First-principles data

compound  symmetry  method  result  experiment
L12-ordered CoPt₃  -  DFT (LDA)  lattice parameter a 3.801 angstrom  a = 3.831 Å (ordered Cu3Au type)
RbPb₂Br₅  I4/mcm, tetragonal  DFT (PBE)  lattice parameter a 8.565 angstrom; c lattice constant 15.344 angstrom  a = 8.445, c = 14.593 Å (tetragonal (NH4)Pb2Br5 type, 300 K, synchrotron X-ray powder diffraction)
Tl₂Hg₃Te₄  C2/c, monoclinic  DFT (PBE)  lattice parameter a 13.269 angstrom; unit-cell parameter b 7.437 angstrom; c lattice constant 14.579 angstrom; β 117.37 deg  -
double perovskite Ba₂YTaO₆  Fm3̄m, cubic  BLYP  lattice parameter a 8.598 angstrom  a = 8.435 Å (diffraction)
MgCu2-type NdPt₂  -  BLYP  lattice parameter a 7.953 angstrom  a = 7.694 Å (C15 Cu2Mg type)
CoSb₃  Im3̄, cubic  r²SCAN+D4  lattice parameter a 9.020 angstrom  a = 9.032 Å (powder, 300 K, synchrotron X-ray diffraction)
Li₂Mo₂O₅(SeO₃)₂  Pmn2₁, orthorhombic  PBE0  lattice parameter a 8.297 angstrom; unit-cell parameter b 16.780 angstrom; c lattice constant 19.391 angstrom  -
defect chalcopyrite ZnGa₂S₄  -  B3LYP  lattice parameter a 5.431 angstrom; c lattice constant 10.593 angstrom  a = 5.274, c = 10.44 Å (defect chalcopyrite, 298 K, structure uncertain)
Pd  Fm3̄m, cubic  HSEsol  lattice parameter a 3.868 angstrom  a = 3.891 Å (fcc, powder, 298 K, X-ray diffraction)
Heusler Ru2MnSi  Fm-3m  vdW-DF-cx  lattice parameter a 5.861 angstrom  a = 5.887 Å (powder)
fcc Ni  -  LAK  lattice parameter a 3.553 angstrom  a = 3.52 Å (cubic, 300 K)
melilite-type Sr₂CdGe₂OS₆  -  DFT (PBE)  lattice parameter a 9.757 angstrom; c lattice constant 6.280 angstrom  a = 9.573 Å (tetragonal)
YbCl2  Pbca  r²SCANh  lattice parameter a 6.672 angstrom; unit-cell parameter b 13.069 angstrom; c lattice constant 6.919 angstrom  a = 6.7, b = 13.18, c = 6.96 Å (diffraction, on the paper's own axes)
RbFeMo2O8  P-3m1  r²SCAN+rVV10  lattice parameter a 5.681 angstrom; c lattice constant 7.297 angstrom  a = 5.69, c = 7.48 Å
alpha-As  -  rev-vdW-DF2  lattice parameter a 3.805 angstrom; c lattice constant 10.603 angstrom  a = 3.76, c = 10.548 Å (trigonal)
cubic GaN  -  HSE06+D3  lattice parameter a 4.465 angstrom  a = 4.52 Å (β)
Ag₃VO₄  C2/c, monoclinic  MS2  lattice parameter a 9.863 angstrom; unit-cell parameter b 5.035 angstrom; c lattice constant 10.143 angstrom; β 115.30 deg  a = 10.188, b = 4.975, c = 10.201 Å (single crystal, 153 K, single-crystal X-ray diffraction, on the paper's own axes)
A15 V3Ge  Pm-3n  vdW-DF2  lattice parameter a 4.849 angstrom  a = 4.775 Å (diffraction)
LiBaB₉O₁₅  R3̄c, rhombohedral  MS2  lattice parameter a 11.035 angstrom; c lattice constant 16.985 angstrom  a = 10.964, c = 17.033 Å (293 K, diffraction)
fluorite-type SrCl2  Fm-3m  vdW-DF3-opt2  lattice parameter a 6.934 angstrom  a = 7 Å (cubic)
BaMn₂P₂  I4/mmm, tetragonal  rev-vdW-DF2  lattice parameter a 3.776 angstrom; c lattice constant 12.746 angstrom  a = 4.038, c = 13.065 Å (ThCr2Si2-type tetragonal, 300 K, powder XRD)
zircon-type ErVO₄  -  r²SCAN0  lattice parameter a 7.021 angstrom; c lattice constant 6.202 angstrom  a = 7.06, c = 6.24 Å (ZrSiO4 type)
IrS₂  Pnma, orthorhombic  r²SCAN0  lattice parameter a 19.724 angstrom; unit-cell parameter b 3.558 angstrom; c lattice constant 5.615 angstrom  a = 19.791, b = 3.567, c = 5.624 Å (diffraction, on the paper's own axes)
Ba₅Ta₄O₁₅  P3̄m1, trigonal  DFT (LDA)  lattice parameter a 5.712 angstrom; c lattice constant 11.631 angstrom  a = 5.79, c = 11.802 Å (powder XRD)